Simulation summary

Q: What does AM05 give for high quartz (SiO2) (remark: doubtful)?
A: The hole conductivity effective mass (directional harmonic mean) is 2.961 m₀.

Task: estimate the GGA-PBEsol result for La2Cu2ZnSn (Pc).
Answer: electronic density of states near the Fermi level (within about 0.4 eV) 0.739 states/eV per atom

Task: estimate the GGA-PBEsol result for monoclinic YSc4AlN6 (Pm).
Answer: lattice parameter along the a axis 5.530 Å, unit cell dimension b 3.167 Å, length of lattice vector c 7.761 Å, density ρ 4.641 g/cm^3, average nearest-neighbour interatomic distance 2.187 Å and β (conventional cell) 90.53 deg

Task: estimate the GGA-PBEsol result for trigonal ordered CdS0.5Se0.5 (P3m1).
Answer: E_f -0.58 eV/atom

Q: What does MEAM (force field) give for orthorhombic MnFeNi2 (Pmmm) (+0.75% biaxial strain in the (010) plane)?
A: The atomic volume is 11.7 Å³/atom.

Q: What does GGA-PBEsol give for Au?
A: The atomic volume is 17.0 Å³/atom.
In the lab, it shows a volume of 16.96 Å³/atom (diffraction).

Q: What does r²SCAN give for L12 ScPd3 (Pm-3m)?
A: The min. optical phonon freq. at Γ (imag. as negative) is 133.6 cm⁻¹.

Task: estimate the SevenNet-0 (machine-learned potential) result for monoclinic WP2.
Answer: atomic volume 14.9 Å³/atom
In the lab, it shows a volume of 14.60 Å³/atom (diffraction).

Q: What does GGA-PBEsol give for cubic ordered Sn0.625Ge0.375 (P-43m) (-1.2% biaxial strain in the (001) plane)?
A: The electronic density of states near the Fermi level (within about 0.2 eV) is 0.061 states/eV per atom, the strain energy is 2.233 meV per atom and the average in-plane normal stress (+ tensile, − compressive) is -0.952 GPa.

Q: What does MACE-MPA-0 (machine-learned potential) give for CsCl-type HfOs?
A: The G_VRH is 115.7 GPa, the polycrystalline Young's modulus (Hill) is 298.3 GPa, the C11 is 386.0 GPa, the C12 is 160.5 GPa, the C44 is 117.7 GPa and the Poisson's ratio (Voigt–Reuss–Hill average) is 0.289.

Q: What does LDA give for HfZrIr6B (P4mm) (remark: doubtful: it includes the strain energy of another functional's geometry)?
A: The E_f is -0.70 eV/atom.

Q: What does GGA-PBEsol give for rhombohedral Cs4InNbBr12 (R-3m) (remark: doubtful: it includes the strain energy of another functional's geometry)?
A: The E_f is -1.61 eV/atom.

Task: estimate the GGA-PBEsol result for novgorodovaite (CaCH2O3Cl) (-2% biaxial strain in the (001) plane).
Answer: calculated Eg (direct) 3.495 eV

Task: estimate the HSE03 result for tetragonal MgSr2TeO6 (P4/mmm) (at 4 GPa).
Answer: calculated band-gap energy 0.22 eV

Q: What does PBE+U give for trigonal Na2Bi2Fe2O7 (P-3m1)?
A: The E_f is -1.63 eV/atom.

Q: What does GFN1-xTB (tight binding) give for Sn2GeSi (Pmm2) (+1% biaxial strain in the (001) plane)?
A: The strain energy is 1.237 meV per atom and the average in-plane normal stress (+ tensile, − compressive) is 0.722 GPa.

Task: estimate the GGA-PBE result for simple cubic Bi.
Answer: density ρ 9.914 g/cm^3, average nearest-neighbour interatomic distance 3.271 Å, lattice parameter along the a axis 3.271 Å and average distance from the Bi site to its 6 nearest neighbors 3.271 Å
In experiments on Bi (A7, R-3m), the density is 9.8 g/cm³ (293 K).

Task: estimate the WC result for orthorhombic AuSn (Pnma).
Answer: electronic density of states near the Fermi level (within about 0.2 eV) 0.420 states/eV per atom

Task: estimate the PET-MAD-S 1.6 (machine-learned potential) result for trigonal Sn2GeC (P3m1).
Answer: incompressibility 72 GPa

Q: What does PBE+D3(BJ) give for tetragonal Bi2Sr2MgCu2O8 (I4/mmm) (at 3 GPa)?
A: The ΔV/V is -3.034 %.

Task: estimate the r²SCAN result for rutile MgF2 (at 7.5 GPa).
Answer: lattice parameter along the a axis 4.507 Å, length of lattice vector c 2.984 Å, density ρ 3.413 g/cm^3, average nearest-neighbour interatomic distance 1.925 Å, d_min(Mg–first shell) 1.925 Å and longest center-to-vertex distance in the Mg coordination polyhedron 1.954 Å
As measured, MgF2 (P42/mnm) at ambient pressure has a = 4.621, c = 3.053 Å and a density of 3.148 g/cm³ (theoretical density).

Task: estimate the PBE+U result for tetragonal Sc2MnO4 (P4/ncc).
Answer: net magnetic moment μ 0.54 μB per atom

Q: What does GGA-PBEsol give for rhombohedral K5CuSb2 (R-3m) (remark: without LO-TO splitting)?
A: The top zone-centre optical mode is 245 cm⁻¹.

Task: estimate the GGA-PBE result for monoclinic PbGe3Si2N8 (Pm) (-3.6% uniaxial strain along [010]).
Answer: longest center-to-vertex distance in the Pb coordination polyhedron 2.172 Å and average transverse strain 0.618 %

Q: What does LDA give for cubic HfO2?
A: The atomic volume is 10.4 Å³/atom.
Experimentally, HfO2 (Fm-3m) has a volume of 11.15 Å³/atom (diffraction).

Task: estimate the PET-OMat-S+D3(BJ) (machine-learned potential) result for trigonal ordered WS0.5Se1.5 (P-3m1).
Answer: atomic volume 19.4 Å³/atom

Task: estimate the SevenNet-l3i5 (machine-learned potential) result for orthorhombic CoNi3Si4 (Pmc21) (+2.4% biaxial strain in the (001) plane, other dimensions held).
Answer: strain energy 14.39 meV per atom and average in-plane normal stress (+ tensile, − compressive) 7.457 GPa

Task: estimate the GGA-PBEsol result for cubic CdNi3O4 (Pm-3m).
Answer: E_f -0.45 eV/atom

Q: What does MACE-MPA-0 (machine-learned potential) give for trigonal TaV2MoCN3 (P3m1) (-2.4% biaxial strain in the (0001) plane)?
A: The atomic volume is 9.5 Å³/atom.

Q: What does GGA-PBE give for tetragonal ordered Hf0.5Zr0.5O2 (P-4m2) (+3.6% biaxial strain in the (001) plane, other dimensions held)?
A: The strain energy is 47.66 meV per atom and the average in-plane normal stress (+ tensile, − compressive) is 17.49 GPa.

Q: What does PET-OMat-S (machine-learned potential) give for cubic CuSrH3 (Pm-3m)?
A: The atomic volume is 10.7 Å³/atom.

Task: estimate the MACE-MPA-0 (machine-learned potential) result for cubic Cs2ZrI6 (Fm-3m).
Answer: E_f -1.44 eV/atom